bcc Mo by spline MEAM (force field) → volume 15.9 Å³/atom; vs observed: volume = 15.58 Å³/atom (diffraction)
Cd3SeTe2 (P-3m1) by DFT (r2SCAN) → density of states within about 0.2 eV of the Fermi level 0.237 states/eV per atom
WMoO6 (Cmcm), -4.5% biaxial strain in the (001) plane, other dimensions held by DFT (LDA) → calculated band gap 0.25 eV
Nb3W3Co6Ag (Cm) by PET-OMat-S (machine-learned potential) → bulk modulus 209 GPa
InGaSeTe (Fmmm) by RPBE (remark: doubtful: the gap is so narrow that the bands may be crossed or inverted) → calculated smallest direct gap 0.114 eV
ZrSiC2 (P6_3mc) by TPSS → energy of formation -0.07 eV/atom
MnP-type NiGe, +1% biaxial strain in the (001) plane by DFT-PBE → lattice constant a 5.455 Å, lattice constant b 3.513 Å, lattice constant c 5.791 Å, density 7.859 g/cm³, mean distance to the nearest neighbour 2.362 Å, shortest distance from Ni to its first shell of neighbours 2.362 Å; vs observed: NiGe (Pnma): a = 5.4, b = 3.45, c = 5.85 Å (powder, X-ray diffraction, on the paper's own axes)
Nb2O5 (Pbam), +0.5% uniaxial strain along [010] by WC (remark: doubtful) → hole mass (harmonic mean over directions) 3.836 m_e
Hf2Si (R-3m) by DFT (LDA) → volume 19.8 Å³/atom
PtPdGeSi (P2_1/m), +1% biaxial strain in the (100) plane by optB88-vdW → density of states within about 0.2 eV of the Fermi level 0.309 states/eV per atom, energy relative to the unstrained cell 1.851 meV/atom, mean in-plane stress, positive in tension 1.641 GPa
Na2Zn2SiSe (P4mm) by DFT-PBEsol → shear modulus (Hill average) 14.05 GPa, Young's modulus (Hill average) 37.63 GPa, elastic constant C11 93.55 GPa, elastic constant C12 10.07 GPa, elastic constant C13 20.61 GPa
Hf10V3Ge (P6_3/mmc) by DFT-PBE → net moment 0.07 μB/atom
rock-salt VC (Fm-3m), +0.8% biaxial strain in the (001) plane by PET-MAD-S 1.6 (machine-learned potential) → lowest optical phonon at the zone centre (negative if imaginary) 480.6 cm⁻¹
ordered HgSe0.5Te0.5 (P3m1), on the lattice of Cd2SeTe by AM05 (remark: without LO-TO splitting) → top optical phonon 174 cm-1
elpasolite Na2LiAlH6, +2% uniaxial strain along [110] by PET-OMAD-S (machine-learned potential) → energy relative to the unstrained cell 0.835 meV/atom, uniaxial stress, positive in tension 1.366 GPa
Pb2NBr, sheet by DFT-PBE → electron affinity 4.70 eV
β-Ti by DFT-PBEsol (remark: doubtful: the cell is unstable against strain in DFT) → elastic constant C11 100.4 GPa, elastic constant C12 119.6 GPa, elastic constant C44 40.15 GPa
Sc2SeTe2, sheet by DFT-PBEsol (remark: doubtful) → ionization energy 5.33 eV
ordered CoGa0.5Al0.5 (P4/mmm), +1% uniaxial strain along [110] by DFT-PBEsol → mean transverse strain -0.257 %
Al3GaP4 (Cm), +1.2% uniaxial strain along [010] by DFT-PBEsol (remark: without LO-TO splitting) → top optical phonon 431 cm-1
Hf2TiSnS8, sheet, +0.5% uniaxial strain in its plane, at right angles to a shortest lattice vector by DFT-PBEsol (remark: doubtful: the differences between the cells may be largely numerical noise or rounding) → hole mass (harmonic mean over directions) 0.322 m_e
ordered Zr0.8Hf0.2O2 (R-3m), at 8 GPa by r²SCAN+D3(BJ) → calculated smallest direct gap 4.407 eV
Lu2ScAlO6 (P4/mmm) by DFT-PBE → mean electron mass 0.46 m_e
Zr2P2ClBr, 2D sheet, +2% biaxial strain in its plane by DFT-PBEsol (remark: doubtful) → ionization energy 4.42 eV
FeCo3Pt2 (P3m1) by EAM (force field) → volume 12.5 Å³/atom
ordered Hf0.5Zr0.5O2 (P-4m2), +1.5% biaxial strain in the (100) plane by DFT (r2SCAN) → volume 11.4 Å³/atom
ZrVN2 (P3m1), on the lattice of NbVN2 by PET-OMAD-S (machine-learned potential) → lowest optical phonon at the zone centre (negative if imaginary) 79.59 cm⁻¹
GeSi9 (I-4) by DFT (r2SCAN) → volume 20.3 Å³/atom
1T-HfS2 (P-3m1), -3% biaxial strain in the (0001) plane, other dimensions held by PBE+D3(BJ) → lowest optical phonon at the zone centre (negative if imaginary) 159.8 cm⁻¹
Fe2PtNi (Pmmm) by EAM (force field) → volume 11.8 Å³/atom
Ru2Co3Si10 (I4/mmm) by SCAN (remark: doubtful: it includes the strain energy of another functional's geometry) → energy of formation -0.36 eV/atom
Hf2GeSiO8 (Cmmm) by DFT-PBE → density 7.508 g/cm³, mean distance to the nearest neighbour 1.888 Å, lattice constant a 6.467 Å, lattice constant b 6.620 Å, lattice constant c 6.051 Å, mean distance from the Hf site to its 6 nearest neighbours 2.071 Å